Simulation summary

compound & space group & system & method & remark & result & measured \\
\hline
CoIrGeSi$_{3}$ & No. 160 & - & DFT (PBEsol) & - & lowest optical phonon frequency at Γ (imaginary shown as negative) 100.7 cm⁻¹ & - \\
MoNbAs$_{3}$ & No. 12 & biaxially strained by -2.4% in the (100) plane, cell otherwise fixed & r2SCAN meta-GGA & - & average nearest-neighbor distance 2.504 Å; distance from molybdenum to the closest atom in its first coordination shell 2.483 Å; longest Mo–X distance (X = first-shell neighbor) 2.601 Å & - \\
Fe$_{4}$Pd$_{3}$Ni & No. 139 & - & DFT (PBEsol) & - & crystal density 9.898 g/cm³; average nearest-neighbor distance 2.587 Å; lattice parameter along the a axis 3.699 Å; unit-cell parameter c 14.74 Å; ⟨d⟩ from the Pd site to its 12 NNs 2.620 Å & - \\
V$_{9}$Nb$_{2}$ & No. 12 & at 12 GPa & PET-MAD-S 1.6 (machine-learned potential) & - & cell volume per atom 13.3 A^3/atom & - \\
Pb$_{7}$S$_{2}$Se$_{2}$Te$_{3}$ & No. 166 & - & r2SCAN meta-GGA & - & lattice parameter along the a axis 4.435 Å; unit-cell parameter c 75.92 Å; crystal density 7.917 g/cm³; average nearest-neighbor distance 3.101 Å & - \\
LaAsO$_{3}$ & No. 160 & - & MACE-MPA-0 (machine-learned potential) & - & bulk modulus B$_{0}$ 48 GPa & - \\
Co$_{2}$B & No. 70 & ferromagnetic & r2SCAN meta-GGA & - & electronic density of states near the Fermi level (within about 0.4 eV) 0.728 states/eV per atom; spin polarization P close to the Fermi level -58.41 %; largest local magnetic moment (spin contribution) 1.437 Bohr magnetons & Co2B (I4/mcm): ordered moment 0.81 μB (single crystal, for Co, magnetometry) \\
tetragonal tungsten bronze K$_{3}$Li$_{2}$Nb$_{5}$O$_{15}$ & No. 127 & (110)-plane biaxial strain: +1.5% & r2SCAN meta-GGA & - & cell volume per atom 13.0 A^3/atom & - \\
Cs$_{2}$PdHg$_{2}$Cl$_{8}$ & No. 12 & - & HSE06 hybrid DFT & - & effective mass of electrons 2.05 m₀ & - \\
Nb4W2CoPt & R-3m & - & DFT (PBEsol) & - & magnetic moment per atom 0.13 Bohr magnetons per atom & - \\
Mg$_{4}$Sn$_{3}$ & No. 71 & - & DFT (PBEsol) & - & cell volume per atom 23.1 A^3/atom & - \\
θ-Al2Cu & I4/mcm & - & DFT (PBEsol) & - & cell volume per atom 14.5 A^3/atom & volume 14.96 Å³/atom (diffraction) \\
Li$_{2}$CaAsP & No. 42 & ordered variant in I4mm & r2SCAN meta-GGA & - & electronic density of states near the Fermi level (within about 0.4 eV) 0.108 states/eV per atom & - \\
V8Re & I4/mmm & - & DFT (PBEsol) & - & lowest optical phonon frequency at Γ (imaginary shown as negative) 135.7 cm⁻¹ & - \\
Sc$_{6}$IrCo & No. 139 & - & PET-OMat-S (machine-learned potential) & - & bulk modulus B$_{0}$ 69 GPa & - \\
Ba$_{2}$HfZrSb$_{4}$ & No. 10 & - & HSE06 hybrid DFT & doubtful: it includes the strain energy of another functional's geometry & E$_{f}$ -0.93 eV atom⁻¹ & - \\
Cu9Se8 & Fm-3m & - & SevenNet-l3i5 (machine-learned potential) & - & aggregate compressional wave velocity V$_{P}$ 3.338 km/s; transverse elastic wave velocity in the polycrystal 1.089 km/s; Θ$_{D}$ (elastic) 137.5 K & - \\
Sn$_{2}$Ge$_{2}$SeTe$_{3}$ & No. 6 & - & rev-vdW-DF2 & - & cell volume per atom 28.9 A^3/atom & - \\
NbCoNiAl & No. 216 & - & revTPSS & doubtful: the cell isn't fully relaxed & cell volume per atom 13.0 A^3/atom & - \\
Zn$_{2}$Pb$_{3}$S$_{3}$Se$_{2}$ & No. 166 & - & DFT (PBEsol) & - & E$_{f}$ -0.47 eV atom⁻¹ & - \\
Hg4SSe2Te & R3m & - & HSE06 hybrid DFT & doubtful: it includes the strain energy of another functional's geometry & E$_{f}$ -0.25 eV atom⁻¹ & - \\
NaBiTi$_{2}$O$_{6}$ & No. 35 & fixed NaBiSn$_{2}$O$_{6}$ cell & PBE0 & - & theoretical energy gap 4.44 eV & unstrained Na0.5Bi0.5TiO3 (alloy, R3c): optical gap 3.03 eV (ceramic, direct-gap Tauc extrapolation, UV-visible Tauc plot) \\
cotunnite HfO$_{2}$ & No. 62 & (001)-plane biaxial strain: +1.5% & r2SCAN meta-GGA & - & effective mass of electrons 0.91 m₀ & - \\
tetragonal CaTiO$_{3}$ perovskite & - & +2.4% strain applied along the [100] axis & DFT-LDA & - & theoretical energy gap 2.18 eV & unstrained CaTiO3 (Pnma): band gap 3.6 eV (approximate) \\
VFe$_{3}$ & No. 139 & fixed VPt$_{3}$ cell & DFT (PBEsol) & doubtful & magnetic moment per atom 1.38 Bohr magnetons per atom & - \\
Ti5CuNi2 & P4/mmm & - & MACE-MPA-0 (machine-learned potential) & - & Voigt–Reuss–Hill shear modulus 37.09 GPa; VRH Young's modulus 101.4 GPa; frequency of the highest optical mode at Γ in the computed cell 252.7 cm⁻¹; energy difference ΔE with respect to the I4/mmm ordered configuration 4.489 meV per atom; VRH Poisson's ratio 0.367; aggregate compressional wave velocity V$_{P}$ 5.403 km/s & - \\
Mg$_{4}$MnCd$_{3}$S$_{4}$Te$_{4}$ & No. 8 & +3% strain applied along the [010] axis & PBEsol+DMFT & - & theoretical energy gap 1.90 eV & - \\
gamma-TeO$_{2}$ & - & - & DFT (PBEsol) & - & strong-absorption onset (α = 10 μm⁻¹) 3.270 eV; 589 nm reflectivity 20.26 %; 589 nm refractive index 2.637; extinction coefficient κ (λ = 589 nm) 0.000; 193 nm refractive index 2.014; extinction coefficient κ (λ = 193 nm) 1.703 & TeO2 (P41212): refractive index 2.26 (at 633 nm) \\
LiAgPb2Cl6 & R3 & - & DFT (PBEsol) & - & strong-absorption onset (α = 10 μm⁻¹) 3.429 eV; 589 nm reflectivity 15.40 %; 589 nm refractive index 2.292; extinction coefficient κ (λ = 589 nm) 0.000; 193 nm refractive index 1.797; extinction coefficient κ (λ = 193 nm) 1.274 & - \\
Fr2HfH6 & P-3m1 & - & r2SCAN meta-GGA & - & bulk modulus B$_{0}$ 13 GPa & - \\
NaTaO3 & Cmmm & - & HSE06 hybrid DFT & - & crystal density 6.521 g/cm³; average nearest-neighbor distance 2.075 Å; lattice parameter along the a axis 5.682 Å; length of lattice vector b 11.54 Å; unit-cell parameter c 3.912 Å; ⟨d⟩ from the Na site to its 12 NNs 2.856 Å & NaTaO3 (perovskite type, Pnma): density 7.119 g/cm³ (X-ray cell volume) \\
CsKTeSe & P3m1 & +2.4% uniaxial strain along [11-20], other dimensions held & SCAN & - & directionally averaged hole effective mass (harmonic mean) 1.886 m₀ & - \\